First-principles data

Lu4BiO4I (P2/m); optB86b-vdW; formation energy -2.71 eV/atom
lead(II) phosphate (C2); r²SCAN+rVV10; volume 13.5 A^3/atom; vs measured: Pb3(PO4)2 (C2/c): volume = 13.72 Å³/atom (diffraction)
Tl2Sb2S (R3m); r²SCAN+rVV10; calculated density 7.34 g/cm^3; energy relative to the most stable decomposition products 27 meV per atom; crystal binding energy relative to isolated atoms 2.90 eV/atom; N(EF) 0.09 per eV per atom
NaMg2Pt (Fm-3m); DFT (r2SCAN); bulk modulus B 67 GPa
ScMnRh4Sb2 (R-3m); DFT (r2SCAN); calculated density 9.76 g/cm^3; crystal binding energy relative to isolated atoms 4.91 eV/atom; N(EF) 0.54 per eV per atom
Li2BaTiS4 (I-42m); DFT (PBE); formation energy -1.56 eV/atom
BaCu2Si2 (P4/nmm); DFT (r2SCAN); volume 19.4 A^3/atom
Ba(OH)Cl·2H2O (P4/nmm); r²SCAN+rVV10; calculated density 3.30 g/cm^3; energy relative to the most stable decomposition products -15 meV per atom; crystal binding energy relative to isolated atoms 4.00 eV/atom
CaRuCuAs2 (P4/nmm); r²SCAN+rVV10; volume 17.4 A^3/atom
Fe2CoPdN (Pmma); DFT (r2SCAN); formation energy -0.13 eV/atom
HoInS3 (R32); r²SCAN+rVV10 (remark: 4f moments left out); magnetic moment per atom 0.00 μB/atom
RaMnO2 (Cmcm); r²SCAN+rVV10; formation energy -2.36 eV/atom